{"formula": "Pb4Mn3AlO4(BO3)4", "sg": "P-1", "xc": "r²SCAN+U", "bulk modulus K [GPa]": 70}
{"formula": "Cs2HgFe(CN)6", "sg": "Fm-3m", "case": "no spin", "xc": "r²SCAN+rVV10", "bulk modulus K [GPa]": 56}
{"formula": "Li2PdGe (lithium palladium germanide)", "sg": "F-43m", "xc": "r²SCAN", "bulk modulus K [GPa]": 82}
{"formula": "GdYB8 (gadolinium yttrium boride)", "sg": "Cmmm", "xc": "r²SCAN", "bulk modulus K [GPa]": 182}
{"formula": "FeO(OH)", "sg": "P21/c", "xc": "r²SCAN+U", "bulk modulus K [GPa]": 171, "observed": "FeO(OH) (goethite, Pnma): bulk modulus = 129 GPa (powder, 298 K, synchrotron XRD)"}
{"formula": "LuCo2Ge2 (lutetium cobalt germanide)", "sg": "I4/mmm", "xc": "r²SCAN", "bulk modulus K [GPa]": 148}
{"formula": "intermetallic Ti4Ru7Sn4", "sg": "P-43m", "xc": "r²SCAN", "bulk modulus K [GPa]": 204}
{"formula": "intermetallic MoPt2Zn", "sg": "P4/mmm", "xc": "r²SCAN", "bulk modulus K [GPa]": 234}
{"formula": "SrBC2Cl", "sg": "P1", "xc": "r²SCAN", "bulk modulus K [GPa]": 53}
{"formula": "Ta2ZnGa2Al3", "sg": "P-4m2", "xc": "r²SCAN", "bulk modulus K [GPa]": 141}
{"formula": "intermetallic TaW2", "sg": "Fmmm", "xc": "r²SCAN", "bulk modulus K [GPa]": 279}
{"formula": "LiIrB (lithium iridium boride)", "sg": "P63/mmc", "xc": "r²SCAN", "bulk modulus K [GPa]": 97}
{"formula": "Mg2Zr2C (magnesium zirconium carbide)", "sg": "P-3m1", "xc": "r²SCAN", "bulk modulus K [GPa]": 77}
{"formula": "intermetallic CoPd2Be2", "sg": "I4/mmm", "xc": "r²SCAN", "bulk modulus K [GPa]": 180}
{"formula": "Sc6CdZnN2", "sg": "Fm-3m", "xc": "r²SCAN", "bulk modulus K [GPa]": 112}
{"formula": "RbMn2AlO6 (rubidium manganese aluminum oxide)", "sg": "C2/m", "xc": "r²SCAN+rVV10", "bulk modulus K [GPa]": 76}
{"formula": "UO2F2", "sg": "R-3m", "xc": "r²SCAN+rVV10", "bulk modulus K [GPa]": 43}
{"formula": "intermetallic LaIr5", "sg": "P6/mmm", "xc": "r²SCAN", "bulk modulus K [GPa]": 240}
{"formula": "ScGeTe", "sg": "P4/nmm", "case": "no spin", "xc": "r²SCAN", "bulk modulus K [GPa]": 65}
{"formula": "Tl2Cu3O4 (thallium copper oxide)", "sg": "Cmmm", "xc": "r²SCAN+rVV10", "bulk modulus K [GPa]": 60}
{"formula": "Ca(OH)2-II", "xc": "r²SCAN+rVV10", "bulk modulus K [GPa]": 59, "observed": "Ca(OH)2 (trigonal portlandite (brucite group), P-3m1): bulk modulus = 32.4 GPa (single crystal, Brillouin spectroscopy)"}
{"formula": "TlCuS", "sg": "Pnma", "xc": "r²SCAN+rVV10", "bulk modulus K [GPa]": 54}
{"formula": "GaIr3Se5", "sg": "Pmn21", "xc": "r²SCAN+rVV10", "bulk modulus K [GPa]": 144}
{"formula": "BaTl4SnPo4", "sg": "R-3m", "xc": "r²SCAN+rVV10", "bulk modulus K [GPa]": 25}
{"formula": "NiCrO4 (nickel chromium oxide)", "sg": "Cmcm", "xc": "r²SCAN+U", "bulk modulus K [GPa]": 85}
{"formula": "Lu3Ta2N6 (lutetium tantalum nitride)", "sg": "I4/mmm", "xc": "r²SCAN", "bulk modulus K [GPa]": 203}
{"formula": "Ti4SnB4S", "sg": "R3m", "xc": "r²SCAN", "bulk modulus K [GPa]": 177}
{"formula": "intermetallic V3Re2Ru2Al", "sg": "R-3m", "xc": "r²SCAN", "bulk modulus K [GPa]": 274}
{"formula": "intermetallic Hf3Co2IrSn3", "sg": "P-62m", "xc": "r²SCAN", "bulk modulus K [GPa]": 153}
{"formula": "HgAsO3", "sg": "P-31m", "xc": "r²SCAN+rVV10", "bulk modulus K [GPa]": 106}
{"formula": "LaOsIrB2 (lanthanum osmium iridium boride)", "sg": "C2/c", "xc": "r²SCAN", "bulk modulus K [GPa]": 197}
{"formula": "intermetallic HfNi4Cu", "sg": "F-43m", "xc": "r²SCAN", "bulk modulus K [GPa]": 202}